DFT results

rev-vdW-DF2 predicts that vacancy-ordered double perovskite Cs2ZrBr6 has a volume per atom of 35.0 Å³ per atom.
r2SCAN+rVV10 gives tetragonal Na3PS4 a volume per atom of 20.8 Å³ per atom. When Na3PS4 (P-421c) is measured, the volume is 21.44 Å³/atom (300 K, diffraction).
two-component LDA predicts that TaCoP (Pnma, no. 62) has a lifetime of delocalized positrons in the perfect lattice of 100 ps.
DFT-r2SCAN predicts that Sr2MnPdSi (Cmcm) has a formation enthalpy of -0.52 eV/atom.
DFT-HSE06 predicts that Cs2SrMgBi2 (P2_1/m, no. 11) has a calculated minimum direct band gap of 1.21 eV.
r2SCAN+rVV10 gives LuHf3N5 (Cm) a density of 10.86 g/cc, a decomposition energy ΔEd (compound minus competing phases) of 66 meV atom⁻¹ and a cohesion energy of 7.35 eV/atom.
DFT-r2SCAN predicts that NaLaTiReO6 (P2_1, no. 4) has a largest atomic magnetic moment of 1.21 μB, a magnetic polarization J of 0.00 T and a FM stabilisation energy against the most favourable competing order of -114 meV per magnetic atom.
DFT-HSE06 gives Bi4GeTe7 (P-3m1, no. 164) a calculated minimum direct band gap of 1.01 eV. Experiment gives it a band gap of 0.21 eV (electrical resistivity).